{"formula": "cesium bismuth bromide", "sg": "No. 164", "case": "on the r2SCAN+rVV10 structure", "xc": "mTASK", "calculated direct band gap [eV]": 3.64, "measured": "optical gap 2.58 eV (layered vacancy-ordered triple perovskite, powder, 300 K, diffuse reflectance)"}
{"formula": "CsMnBr3", "sg": "P63/mmc", "xc": "AM05", "μ_spin(Mn) [μ_B]": 4.32, "measured": "ordered moment 3.5 μB (CsNiCl3 type, for Mn, 4.5 K)"}